DFT results

According to DFT-r2SCAN, tetragonal NdIrInGa₄ (space group P4/mmm) (remark: doubtful: the run may have ended in a false, metastable or unconverged electronic or spin state) has a magnetic moment of 0.04 μB/atom.
According to OFR2, L10 CoPt ((001) biaxial strain, ε = +4.5%) has a magnetic moment of 1.19 μB/atom. Experiment gives unstrained CoPt (P4/mmm) a net moment of 1.2 μB/atom.
At the DFT-r2SCAN level, tetragonal Pd₆NiAu (space group P4/mmm) (FM state) (remark: doubtful) shows a magnetic moment of 0.33 μB/atom.
According to PBEsol+U, cubic Gd₃FeIn (space group Pm-3m) (remark: doubtful) has a magnetic moment of 4.26 μB/atom.
At the WC level, hexagonal Ti₂PtAl₃ (space group P6₃/mmc) shows a magnetic moment of 0.17 μB/atom.
According to HSE06+D3(BJ), trigonal VMo₃Se₇Te (space group P3m1) has a magnetic moment of 0.09 μB/atom.
At the DFT-r2SCAN level, rhombohedral Ta₂Fe₃Co (space group R-3m) (ferromagnetic alignment) shows a magnetic moment of 1.44 μB/atom.
According to DFT-PBEsol, monoclinic Au₅CoCu₄Bi₂ (space group Cm) (with the lattice vectors of Ni₅CoCu₄Bi₂) has a magnetic moment of 0.06 μB/atom.
At the MS-PBEl level, hexagonal Zr₂CoAs₂ (space group P6₃/mmc) shows a magnetic moment of 0.18 μB/atom.
At the DFT-PBEsol level, tetragonal HoSe (space group I4/mmm) (ε = +3% along [100], all other strain components zero) shows a magnetic moment of 0.00 μB/atom.
At the DFT-r2SCAN level, tetragonal MnCoPd₂Cu₈ (space group I4mm) shows a magnetic moment of 0.51 μB/atom.
According to DFT-PBEsol, tetragonal HgMn₆Te₇ (space group I-4m2) (with the lattice vectors of HgZn₆Te₇) has a magnetic moment of 2.02 μB/atom.
At the DFT-PBEsol level, tetragonal Pb₂IrO₄ (space group P4/mmm) (with the lattice vectors of Ba₂IrO₄) shows a magnetic moment of 0.00 μB/atom.
According to DFT-r2SCAN, tetragonal CrTaF₆ (space group P4/mmm) (P4/mmm ordered phase, 67% dissimilar pairs) has a magnetic moment of 0.38 μB/atom.
According to PBE+U, InFeTiO5 (space group P-1) has a magnetic moment of 0.00 μB/atom.
According to DFT-PBEsol, CeYCu4In2 (space group P4/mmm) (remark: doubtful) has a magnetic moment of 0.04 μB/atom.